First-principles data

compound & space group & method & energy of formation [eV per atom] & experimental value \\
\hline
As$_2$C$_3$Ti$_4$ & R$\bar{3}$m, #166 & r²SCAN & -0.84 & - \\
ordered ZnSnSb$_{1.5}$As$_{0.5}$ & C2, #5 & r²SCAN+rVV10 & -0.11 & - \\
Li2MgC3 & P-4n2 & r²SCAN & -0.01 & - \\
Ge$_4$Zr$_5$ & Cmce, #64 & r²SCAN & -0.89 & - \\
Nb3Pt2B7 & P-3m1 & r²SCAN & -0.51 & - \\
BiF$_8$In & P2$_1$/c, #14 & HSE06+D3 & -2.13 & - \\
tellurium disulfide (TeS$_2$) & P$\bar{3}$m1, #164 & rev-vdW-DF2 & 0.03 & - \\
yttrium trialuminide (YAl$_3$) & P6$_3$/mmc, #194 & r²SCAN & -0.46 & - \\
S$_9$Ti$_4$ & R$\bar{3}$m, #166 & r²SCAN+rVV10 & -1.26 & - \\
Au$_2$Mg$_4$O$_3$ & P$\bar{3}$m1, #164 & r²SCAN & -2.02 & - \\
Pt3Cu5 & P63/mmc & r²SCAN & -0.13 & - \\
C$_2$HfSc & R$\bar{3}$m, #166 & r²SCAN & -0.72 & - \\
ordered Ba$_{0.5}$Sr$_{0.5}$H$_2$ & P4/mmm, #123 & r²SCAN & -0.60 & - \\
LaMoSbO6 & P-421m & r²SCAN & -2.43 & - \\
TlGdSe$_2$ & Fd$\bar{3}$m & r²SCAN & -1.55 & - \\
Ag$_{11}$Cd$_{6}$HfSn$_{5}$MoTe$_{12}$Se$_{12}$ & P1 & r²SCAN+rVV10 & -0.29 & - \\
β-Si3N4 & P63/m & r²SCAN+rVV10 & -1.34 & formation enthalpy = -828 kJ/mol (powder, 298.15 K, fluorine combustion calorimetry) \\
Ba$_2$NbSi$_2$ & Ibam, #72 & r²SCAN+rVV10 & -0.36 & - \\
Pd$_7$RuSi$_4$ & P$\bar{4}$3m, #215 & r²SCAN & -0.64 & - \\
O$_2$SrTl$_2$ & P6$_3$mc, #186 & rev-vdW-DF2 & -1.60 & - \\
GeLaN$_3$Sc$_4$ & Cmcm, #63 & r²SCAN & -1.70 & - \\
O$_8$Sn$_3$Ti & Cmmm, #65 & r²SCAN & -2.21 & - \\
Ni2Cd3Si & Fd-3m & r²SCAN & -0.18 & - \\
La$_{15}$ReO$_{16}$Se$_{4}$S$_{8}$ & Pmm2 & r²SCAN & -2.95 & - \\
CsMgN$_3$W & C222$_1$, #20 & r²SCAN & -0.43 & - \\
SnSO4 & Pnma & HSEsol & -1.47 & formation enthalpy = -887 kJ/mol \\
Hf$_{15}$N$_{29}$Sc$_{13}$ & Cm, #8 & r²SCAN+rVV10 & -2.16 & - \\
GeO$_6$Sn$_2$ & Pbcn, #60 & r²SCAN & -1.80 & - \\
AlB$_6$Ba$_6$BiO$_{18}$ & R$\bar{3}$, #148 & r²SCAN+rVV10 & -2.89 & - \\
RbInTe2 & I4/mcm & r²SCAN & -0.91 & - \\
Al$_2$CuNaTe$_4$ & I$\bar{4}$, #82 & r²SCAN+rVV10 & -0.54 & - \\
Br$_{18}$Hg$_8$Mg$_9$ & P$\bar{3}$m1, #164 & r²SCAN & -1.27 & - \\